Simulation summary

cubic BaO₆SnSrZr (F4̄3m) was studied in MACE-MPA-0 (machine-learned potential), where its bulk modulus equals 144 GPa. Within PBE+D3, tetragonal Bi₂O₂Se (I4/mmm) is found to have a calculated band gap of 0.37 eV. Within optB86b-vdW, the (111) face of L12 TiZn₃ (Pm3̄m) (11.1 Å thick film) (remark: doubtful: it includes the strain energy of another functional's geometry) is found to have a surface energy of 1.68 J/m2. Within PBE, the (110) face of monoclinic potassium silver selenide KAg₃Se₂ (C2/m) (8.5 Å thick film) is found to have an ionization energy of 5.00 eV. Within LDA, the (001) face of monoclinic GeSi (C2/c) (H-terminated 11.1 Å slab) is found to have a calculated band gap of 1.14 eV. When Si0.5Ge0.5 (alloy, amorphous) is measured, the optical gap is 1.45 eV (film, hydrogenated a-Si,Ge:H, about 50 at.% Ge, glow discharge, Tauc plot). orthorhombic niobium iridium germanide NbIrGe (Pnma) was studied in PBE, where its lattice constant a equals 6.498 Å, its lattice constant b equals 3.919 Å, its lattice constant c equals 7.459 Å, its density equals 12.51 g/cm³, its mean distance to the nearest neighbour equals 2.550 Å and its shortest distance between two atoms equals 2.468 Å. In experiments on it, a = 6.455, b = 3.892, c = 7.411 Å (diffraction, on the paper's own axes). V_Gd (q = 0) in rhombohedral lanthanum gadolinium hydride LaGdH₆ (R3̄m) (32-atom simulation cell, with respect to the elemental phases) was studied in PET-OMat-S (machine-learned potential), where its formation energy equals 6.60 eV. Within PBE, the (10-10) surface of HfZrC2 (R-3m) (5.7 Å film) is found to have a density of states within about 0.2 eV of the Fermi level of 0.631 states/eV per atom. rhombohedral AlAs₃Ga₃P (R3m) was studied in PBEsol, where its lattice constant a equals 3.966 Å, its lattice constant c equals 38.88 Å, its density equals 4.626 g/cm³, its mean distance to the nearest neighbour equals 2.413 Å and its shortest distance between two atoms equals 2.356 Å. Within HSE06@PBE, the (110) surface of Na4H3F (P4/mmm) (4.8 Å film) is found to have a calculated band gap of 4.14 eV. In_Si in beta-CSi (1 in every 16 substituted) was studied in LDA, where its calculated widest gap near the Fermi level equals 1.394 eV and its calculated gap between filled and empty levels equals 0.000 eV. Experimentally, undoped CSi (3C, F-43m) has a band gap of 2.36 eV (300 K). The (112̄0) face of trigonal Cd₂HgSeTe₂ (P3m1) (9.0 Å thick film) was studied in PBE, where its electron affinity equals 4.14 eV. Within LDA, trigonal potassium platinum carbide K₂PtC₂ (P3̄m1) (remark: doubtful: it includes the strain energy of another functional's geometry) is found to have a formation energy of -0.02 eV/atom. wurtzite-derived GeMgN₂ was studied in LDA, where its lattice constant a equals 5.459 Å, its lattice constant b equals 6.566 Å and its lattice constant c equals 5.135 Å. Experiment gives GeMgN2 (Pna21) a = 5.502, b = 6.625, c = 5.184 Å (293 K, powder XRD, on the paper's own axes). Within PBEsol, V_Ni (q = 0) in L12 NiPt₃ (Pm3̄m) (supercell size: 32 atoms) is found to have a mean outward shift of the defect site's first shell of neighbours of -0.024 Å and a largest shift of a host atom of 0.024 Å. Within PBE0@PBE, N_O (next to 2 Al and 2 In) in rhombohedral indium aluminum oxide InAlO₃ (R32) (16.7% N-doped) is found to have a calculated gap between filled and empty levels of 2.149 eV, a net spin moment of the cell of 1 μB and a largest spin moment on one atom of 0.258 μB. Within PBE, the (010) face of monoclinic AlB₂N₃ (Cm) (7.9 Å thick film) is found to have a mean distance to the nearest neighbour of 1.532 Å, a distance between the film's outermost nuclei of 6.816 Å and a shortest distance between two atoms of 1.439 Å. Within PBE, zinc-blende AlN is found to have a volume of 10.7 Å³/atom. When AlN (P63mc) is measured, the volume is 10.43 Å³/atom (diffraction). Within PBEsol, the (001) face of cubic ZnPt intermetallic (P2₁3) (7.3 Å thick film) is found to have a work function of 5.00 eV. Within LDA, V_W (q = 0) (site 1 of 2) in orthorhombic tungsten molybdenum nitride WMo₃N₂ (Pmm2) (supercell size: 24 atoms) is found to have a density of states within about 0.4 eV of the Fermi level of 0.531 states/eV per atom. Within PBE+D3(BJ), the (010) face of orthorhombic La₂OS₂ (Pnma) (4.1 Å thick film) (remark: doubtful: it includes the strain energy of another functional's geometry) is found to have a surface energy of 0.89 J/m2. Within PBE, the (0001) face of CrSi2-type HfSn₂ (10.1 Å thick film) is found to have a work function of 4.10 eV. Pb_Bi in hexagonal bismuth tantalum selenide BiTaSe₄ (P6̄m2) (biaxial ε∥ = -1.5% on (0001), doping level 1/4) was studied in rev-vdW-DF2, where its density of states within about 0.4 eV of the Fermi level equals 0.661 states/eV per atom. The (010) surface of PdNiSi2 (Pmn21) (10.7 Å film) was studied in AM05 (remark: doubtful: it includes the strain energy of another functional's geometry), where its surface energy equals 1.98 J/m2.